r2SCAN run on CuAu-ordered Ga2AsP in P-4m2 finished: theoretical Eg = 1.55 eV; vs measured: GaP0.5As0.5 (alloy, F-43m): band gap 2.05 eV
LDA run on MnTiO2Br2 in Pmm2, No. 25, +2% uniaxial strain along [100], other dimensions held finished: magnetic moment per atom = 0.83 μB/atom
PBE+D3(BJ) run on W3PtS8 in P-6m2, No. 187 finished: E_form = -0.66 eV/atom
PBEsol run on Ti4Fe2CN in P-3m1, No. 164 finished: average volume per atom = 11.5 Å3/atom
PBE run on GaSe, free-standing 2D crystal finished: E_vac − E_CBM = 4.00 eV
rev-vdW-DF2 run on CsPbFBr2 in P4/mmm, No. 123, -2.25% uniaxial strain along [110] finished: average volume per atom = 35.6 Å3/atom
PBEsol run on YScGaN3 in P3m1, No. 156 finished: static relative permittivity = 50.3
PBE+D3(BJ) run on MgB2Cl8 in P-3m1, No. 164 (remark: doubtful) finished: directionally averaged hole effective mass (harmonic mean) = 3.226 mₑ
PBE run on RuNbO4 in Cmmm, No. 65, +2.4% uniaxial strain along [010] finished: DOS near EF (about ±0.2 eV) = 0.757 states/eV per atom
GW (G₀W₀@PBEsol) run on SiGe in Cm finished: theoretical lowest direct bandgap = 1.440 eV
LDA run on NbSn2 in Fddd, No. 70 finished: average volume per atom = 21.5 Å3/atom; vs measured: volume 22.19 Å³/atom (diffraction)
r2SCAN run on RuCoAl2 in P4/mmm, No. 123, -1.6% biaxial strain in the (001) plane (remark: without LO-TO splitting) finished: top zone-centre optical mode = 394 cm^-1
SCAN run on ordered Sn0.1Si0.9 in R3m, No. 160 (remark: doubtful: the gap is so narrow that the bands may be crossed or inverted) finished: theoretical lowest direct bandgap = 0.645 eV
HSE06 run on CsBaClI2 in Pmmm finished: theoretical lowest direct bandgap = 4.538 eV
PBEsol run on CoPd in R-3m finished: average volume per atom = 12.8 Å3/atom
GW (G₀W₀@PBE) run on SrTaSbO6 in F-43m, No. 216 finished: theoretical lowest direct bandgap = 4.895 eV
PBEsol run on SbNbS4 in Cm finished: theoretical Eg = 0.00 eV
r2SCAN run on Sr2ZrTiO6 in Fm-3m, No. 225, -1% biaxial strain in the (111) plane finished: strain energy per atom = 2.886 meV atom⁻¹, mean in-plane stress σ∥ (positive = tensile) = -3.335 GPa
SevenNet-0 (machine-learned potential) run on TaMoIrCo5 in Amm2, No. 38, +2% biaxial strain in the (001) plane finished: strain energy per atom = 8.471 meV atom⁻¹, mean in-plane stress σ∥ (positive = tensile) = 5.297 GPa
PET-MAD-S 1.6 (machine-learned potential) run on ordered Zr0.75Ti0.25N in P4/mmm, No. 123 finished: average volume per atom = 11.6 Å3/atom
HSE06@PBE run on ordered PbS0.5Se0.5, free-standing 2D crystal, on the lattice of Sn2SSe (remark: doubtful: the k-points may have missed a band edge, or a crossing of bands) finished: theoretical Eg = 0.86 eV
rVV10 run on InB3N2As2 in Pmm2, No. 25 finished: E_form = 0.38 eV/atom
LAK run on BaCaTi2O6 in Cmcm, No. 63 finished: average volume per atom = 12.4 Å3/atom
PBE0 run on ordered Cd0.2Zn0.8S in R3m, No. 160 finished: theoretical lowest direct bandgap = 3.407 eV; vs measured: Cd0.2Zn0.8S (alloy, F-43m): band gap 3.25 eV (film, 190 nm, optical absorption)
PBE+D3(BJ) run on SnZrNb2S8 in P3m1, No. 156, +1.6% biaxial strain in the (0001) plane finished: average volume per atom = 20.7 Å3/atom
HSE06@PBE run on ZrPtS4 in C2/m, -1.5% biaxial strain in the (100) plane finished: theoretical lowest direct bandgap = 1.460 eV
SevenNet-l3i5 (machine-learned potential) run on HfSnO4 in P2/c, -3.6% biaxial strain in the (010) plane finished: average volume per atom = 13.8 Å3/atom
r2SCAN run on Ta4AlTe8 in F-43m, No. 216 finished: theoretical Eg = 0.00 eV
HSE06@PBE run on In2AlGaO6 in R3, No. 146, -1% biaxial strain in the (0001) plane finished: theoretical Eg = 3.59 eV
LDA run on HfMn2 in P6_3/mmc, No. 194, +2% biaxial strain in the (11-20) plane finished: cell parameter a = 4.822 Å, lattice parameter c = 8.112 Å, mass density = 12.01 g/cc, mean nearest-neighbour (NN) spacing = 2.483 Å, minimum distance from Hf to its nearest neighbors = 2.760 Å, first-shell Hf bond distance (max.) = 3.011 Å; vs measured: unstrained HfMn2 (MgZn2 type (C14), P63/mmc): a = 5.007, c = 8.237 Å
r2SCAN run on CsRbPtI6 in F-43m, No. 216, -2.4% biaxial strain in the (111) plane finished: average volume per atom = 40.5 Å3/atom
GFN1-xTB (tight binding) run on TiO2(B) finished: energy relative to the Pbca phase = -5.39 meV atom⁻¹